{"formula": "CeAsO", "sg": "P4/nmm, no. 129", "xc": "MACE-MPA-0 (machine-learned potential)", "B0 [GPa]": 88}
{"formula": "barium hafnium lead oxide Ba₂HfPbO₆", "sg": "P4/mmm, no. 123", "xc": "r2SCAN", "ΔEf [eV/atom]": -2.78}
{"formula": "SiC (silicon carbide)", "sg": "P6₃/mmc, no. 194", "xc": "r2SCAN", "average volume per atom [Å³/atom]": 8.3, "experiment": "SiC (R3m): volume 10.33 Å³/atom (diffraction)"}
{"formula": "gadolinium gold aluminum silicide Gd₂AuAl₆Si₄", "sg": "R3̄m, no. 166", "xc": "PBE+U", "largest local magnetic moment (spin contribution) [μ_B]": 6.930}
{"formula": "Cu6TaVSe8", "sg": "P-4m2", "case": "-1% biaxial strain in the (001) plane", "xc": "PBEsol", "relative change in the (001) interplanar spacing [%]": 0.469}
{"formula": "Ga2SeS", "case": "sheet", "xc": "PBEsol", "remark": "doubtful", "electron affinity χ [eV]": 3.86}
{"formula": "Ti₈Mo₄CN₃", "sg": "P3̄m1, no. 164", "xc": "r2SCAN", "mass per unit volume [g cm⁻³]": 6.476, "average nearest-neighbor distance [Å]": 2.279, "lattice constant a [Å]": 2.921, "lattice parameter c [Å]": 28.48, "average of the 3 shortest interatomic distances from the Ti site [Å]": 2.078}
{"formula": "zinc-blende germanium carbide", "sg": "F4̄3m, no. 216", "xc": "SCAN", "mh* (harmonic average over directions) [m_0]": 0.318}
{"formula": "Ag₂H₂PCl", "sg": "Pm, no. 6", "case": "+1% isotropic strain within the (100) plane", "xc": "PBE+D3(BJ)", "average volume per atom [Å³/atom]": 17.6}
{"formula": "Sn₆C₅Ge", "sg": "Pmm2, no. 25", "xc": "optB86b-vdW", "electronic DOS in a window of about ±0.4 eV centered on the Fermi energy [states/eV per atom]": 0.068}
{"formula": "MnFe2CoNi8", "sg": "C2/m", "case": "+2% uniaxial strain along [100], other dimensions held", "xc": "PBEsol", "calculated bandgap [eV]": 0.00}
{"formula": "ordered In₀.₅Al₁.₅O₃", "sg": "R3, no. 146", "case": "-2% isotropic strain within the (0001) plane", "xc": "MACE-MPA-0 (machine-learned potential)", "strain-induced change in total energy [meV per atom]": 11.92, "mean in-plane stress σ∥ (positive = tensile) [GPa]": -10.15}